Calculated properties

Compound, Symmetry, Case, Theory, Remark, Result, experiment
Ta2O5, Cmmm, +1% biaxial strain in the (001) plane, PBEsol, doubtful, elastic strain energy 4.634 meV per atom, -
ScGaAl2O6, #164, -, PBEsol, -, mean atomic volume 10 Å³/atom, -
BiFeO3, R3c, -0.5% biaxial strain in the (0001) plane, PET-OMat-S (machine-learned potential), not the ground state, "elastic strain energy 0.591 meV per atom; average in-plane normal stress (+ tensile, − compressive) -1.467 GPa", -
ordered CoGe0.5Si0.5, #4, "ε = +4.5% along [100], all other strain components zero", PBE, -, mean nearest-neighbour distance 2.350 Å; minimum distance from Co to its nearest neighbors 2.326 Å; distance from cobalt to the furthest atom in its first coordination sphere 2.915 Å, -
Mn6InGaC2, #123, -, AM05, -, density of states within about 0.2 eV of the Fermi energy 0.857 states/eV per atom; spin polarisation near the Fermi level -35.83 %; maximum local spin moment 2.519 μB, -
ordered HgS0.5Se0.5, #38, -, rev-vdW-DF2, -, density of states within about 0.2 eV of the Fermi energy 0.380 states/eV per atom; ⟨vF⟩ 6.163 10⁵ m/s, -
GeSi2O6, C222, +1.5% biaxial strain in the (001) plane, HSE06@PBE, -, calculated band-gap energy 6.3 eV, -
Ti3GeO8, #65, ε_biax = -2.4% in the (010) plane, PBE, -, cell length a 6.352 Å; b-axis lattice constant 6.573 Å; unit-cell parameter c 5.774 Å; theoretical density 4.742 g/cc; mean nearest-neighbour distance 1.907 Å; minimum distance from Ge to its nearest neighbors 1.896 Å, -
PbMg4SeTe4, #160, -, LDA, -, mean atomic volume 33 Å³/atom, -
Sr3Ti2SnO9, #123, -, MACE-MPA-0 (machine-learned potential), -, mean atomic volume 13 Å³/atom, -
Ba2Sb, I4/mmm, +1.8% shear strain between [110] and [001], PET-MAD-S 1.6 (machine-learned potential), -, elastic strain energy 0.616 meV per atom; shear stress component 0.261 GPa, -
TiCuAl2, #160, -, EAM (force field), -, c44 27.38 GPa; Hill-averaged Poisson ratio 0.333; longitudinal sound speed in the polycrystalline material 5.372 km/s; S-wave velocity of the polycrystalline material 2.686 km/s; Debye temperature from elastic constants 356.6 K, -
zinc-blende BP, F-43m, "+2.4% biaxial strain in the (110) plane, other dimensions held", PBEsol, -, lowest zone-center optical phonon frequency (negative if imaginary) 758.5 cm^-1; average high-frequency dielectric constant 9.384; orientationally averaged refractive index in the long-wavelength limit 3.063, "unstrained BP (F-43m): refractive index 2.98 (single crystal, Brewster angle at 778 nm); unstrained BP (zincblende, F-43m): electronic permittivity 8.6"
MnTiO4, #65, -, LDA, not the ground state, formation enthalpy -2.7 eV atom⁻¹, -
PdPtGeSi, #31, -, rSCAN, doubtful: it includes the strain energy of another functional's geometry, formation enthalpy -0.5 eV atom⁻¹, -
Zr2VRu3Si3, #38, ε_biax = -1% in the (001) plane, SevenNet-0 (machine-learned potential), -, mean atomic volume 15 Å³/atom, -
In2GeSiO7, #8, ε_biax = +1.5% in the (001) plane, SCAN, doubtful, hole effective mass (harmonic mean over directions) 1.762 m0, -
CuCd4Sb3, #187, under 1 GPa pressure, PBEsol, -, density of states within about 0.2 eV of the Fermi energy 0.436 states/eV per atom, -
Ca2AlTaO6, #123, -, PBE, -, calculated band-gap energy 1.8 eV, -
ordered Sc0.5In0.5N, #166, uniaxial [0001] strain of -1.5%, PBEsol, -, cell length a 3.259 Å; unit-cell parameter c 15.32 Å; theoretical density 6.640 g/cc; mean nearest-neighbour distance 2.255 Å; minimum distance from N to its nearest neighbors 2.236 Å; distance from nitrogen to the furthest atom in its first coordination sphere 2.313 Å, -
Ir3CoAl6, #156, -, PET-OMat-S (machine-learned potential), -, VRH shear modulus G 69.11 GPa; E_VRH 180.9 GPa; c11 245.8 GPa; c12 111.9 GPa; c13 106.3 GPa; c33 282.9 GPa, -
VS2, #205, ε_biax = -1% in the (001) plane, revPBE, -, maximum local spin moment 1.578 μB, -
Ce3HfO8, #123, under 1.5 GPa pressure, PBE, -, change in cell volume -0.768 %, -
Ga4P2AsSb, #8, -, GFN1-xTB (tight binding), -, lowest zone-center optical phonon frequency (negative if imaginary) 35.88 cm^-1, -
ordered Sn0.5Si0.5O2, #216, -, PBE0, -, calculated band-gap energy 5.5 eV, -
WSe2, -, "two-dimensional (2D) nanosheet, biaxial strain ε∥ = -0.5%", r2SCAN, -, E_vac − E_CBM 3.6 eV, -
MgZr, #166, -, PBEsol, -, density of states within about 0.2 eV of the Fermi energy 0.572 states/eV per atom; ⟨vF⟩ 4.313 10⁵ m/s, -
Al2Zr2O7, #12, -, r2SCAN, -, electron effective mass m* 1.27 m0, -
Cd2SnSe2Te, #44, -, PBEsol, -, formation enthalpy -0.4 eV atom⁻¹, -
W4Se5S3, Cm, -2.4% biaxial strain in the (100) plane, PBE+D3(BJ), -, cell length a 25.96 Å; b-axis lattice constant 3.154 Å; unit-cell parameter c 5.453 Å; theoretical density 9.309 g/cc; mean nearest-neighbour distance 2.445 Å; minimum distance from W to its nearest neighbors 2.387 Å, -
Zr3Nb3C2N4, #99, ε_biax = +1.5% in the (001) plane, PBE, -, relative change in the (001) interplanar spacing -0.552 %, -
Mg6S5Se, #156, ε_biax = +2% in the (10-10) plane, PBEsol, -, mean atomic volume 24 Å³/atom, -